Within PBE, Ca5 Ge8 Ni17 in Amm2 is found to have a cell parameter a of 4.029 Å, a lattice constant b of 25.23 Å and a unit cell dimension c of 8.949 Å. As measured, Ca5 Ge8 Ni17 (Amm2) has a = 4.026, b = 25.226, c = 8.986 Å (diffraction, on the paper's own axes).